Calculated properties

formula & symmetry & system & method & remark & calculated smallest direct gap [eV] & observed \\
\hline
Cs2AgYCl6 & Fm-3m & +4.5% uniaxial strain along [001], other dimensions held & HSE06@PBE & - & 5.765 & - \\
W$_{3}$MoS$_{8}$ & P-6m2, hexagonal & +2.4% isotropic strain within the (0001) plane & PBE+D3(BJ) & - & 1.241 & Mo0.25W0.75S2 (alloy, P63/mmc): optical gap = 1.9 eV (1 layer, reflectance contrast at room temperature) \\
tantalum pentoxide & Pbam, orthorhombic & +1.2% isotropic strain within the (010) plane & HSE06@PBE & - & 4.816 & unstrained Ta2O5 (Amm2): band gap = 4.0 eV (powder, diffuse reflectance) \\
CdZnSeTe & P3m1, trigonal & -1.5% [1-100] uniaxial strain & GGA-PBE & - & 0.606 & - \\
titanium orthosilicate & P2, monoclinic & +1.6% [010] uniaxial strain & r²SCAN & - & 4.458 & - \\
In$_{8}$Se$_{5}$S$_{3}$ & Cm, monoclinic & - & HSE06@PBE & - & 1.248 & - \\
Cd$_{4}$Zn$_{2}$Se$_{3}$Te$_{3}$ & Cm, monoclinic & - & GGA-PBE & - & 0.461 & - \\
NaSb & P2$_{1}$/c, monoclinic & -0.8% isotropic strain within the (100) plane & r²SCAN & - & 0.875 & unstrained NaSb (monoclinic, P21/c): band gap = 0.8 eV (approximate) \\
GaSbSe$_{2}$Te & R3m, rhombohedral & - & r2SCAN+rVV10 & doubtful: the gap is so narrow that the bands may be crossed or inverted & 0.835 & - \\
GeBi$_{2}$Sb$_{2}$Se$_{7}$ & P3m1, trigonal & sheared by +3% between the [1-100] and [0001] axes & rev-vdW-DF2 & doubtful: the gap is so narrow that the bands may be crossed or inverted & 0.066 & - \\
GeSi$_{2}$O$_{6}$ & C2, monoclinic & - & r²SCAN & - & 5.405 & - \\
Sc$_{2}$Ge$_{2}$Te$_{5}$ & P-3m1, trigonal & +1% [1-100] uniaxial strain & LDA (VWN) & - & 0.754 & - \\
cristobalite-type boron arsenate & I-4, tetragonal & - & GW (G0W0 from PBE) & - & 7.587 & - \\
In$_{3}$GaAl$_{4}$O$_{12}$ & R3, rhombohedral & pressure: 10 GPa & HSE & - & 4.734 & - \\
Zr$_{2}$N$_{2}$O & P2$_{1}$/m, monoclinic & initially P-1 & HSE06+D3(BJ)-ATM & - & 2.530 & - \\
indium vanadate & Cmmm, orthorhombic & - & mBJ & - & 1.601 & - \\
Cd$_{2}$MgZnS$_{2}$Se$_{2}$ & Fmm2, orthorhombic & -0.8% [010] uniaxial strain & GGA-PBE & - & 1.274 & - \\
CaPbHf$_{2}$O$_{6}$ & Amm2, orthorhombic & pressure: 10 GPa & DFT-LDA & - & 3.033 & - \\
MgZn$_{5}$O$_{6}$ & P3m1, trigonal & at the lattice parameters of CdZn$_{5}$O$_{6}$ & DFT-LDA & - & 0.905 & - \\
NaBiTe$_{2}$ & I4$_{1}$/amd, tetragonal & - & HSE & - & 0.781 & - \\
InGa$_{3}$TeSe$_{3}$ & P3m1, trigonal & -1.5% isotropic strain within the (0001) plane & PBE0 & - & 2.123 & - \\
cubic perovskite strontium titanate & - & -2% [110] uniaxial strain & GW (G0W0 from PBE) & - & 3.563 & unstrained SrTiO3 (cubic perovskite, Pm-3m): smallest direct gap = 3.75 eV (Γ-Γ) \\
alpha-silicon nitride & - & +1% isotropic strain within the (0001) plane & PBE+D4 & - & 4.537 & unstrained Si3N4 (P31c): optical gap = 5.6 eV (powder, diffuse reflectance edge) \\
cubic rubidium lead bromide & Pm-3m, cubic & - & GW (G0W0 from PBE) & - & 2.645 & - \\